Computed values

* Mg2Si, (111) film, about 15 Å thick: AM05 IP 3.20 eV
* YSc4N5 (space group I4/mmm), (110) surface, 4.6 Å film: PW91 IP 2.76 eV
* BaMg<sub>2</sub>N<sub>2</sub>, (110) thin film, thickness: approx. 11 Å, indexing: ordered cell, substitution: Sr for outermost Ba: HSE06 IP 3.46 eV
* tin(IV) oxide (space group P6<sub>3</sub>mc), freestanding sheet, 3 ML: LDA (remark: doubtful) IP 8.79 eV [experiment: SnO2 (rutile, P42/mnm): ionisation energy = 8.5 eV]
* BaGeO3 (space group P212121), (001) surface, 12.8 Å film: LAK IP 5.47 eV
* perovskite MgGeO3 (space group Pnma), (001) surface, 7.4 Å film: PBEsol IP 6.73 eV
* SnGeO4 (space group P21/c), (001) surface, 10.2 Å film: LDA IP 7.42 eV
* tungsten(IV) sulfide (space group P6<sub>3</sub>/mmc), freestanding sheet, 2 ML: r2SCAN IP 5.45 eV [experiment: WS2 (R3m): ionisation energy = 5.74 eV (film, 1 layer)]
* BaAg<sub>2</sub>SnSe<sub>4</sub> (space group I222), (001) surface, thickness t = 8.6 Å: HSE06@PBE IP 5.80 eV
* Si<sub>3</sub>Ge<sub>2</sub>Sn (space group P3m1), (11-20) surface, H-terminated 8.1 Å slab: LDA IP 4.48 eV
* Si<sub>2</sub>GeSn (space group R3m), (11-20) surface, H-terminated 6.1 Å slab: PBEsol IP 4.73 eV
* yttrium orthoniobate (space group P2/c), (001) surface, thickness t = 5.3 Å: PBE IP 7.35 eV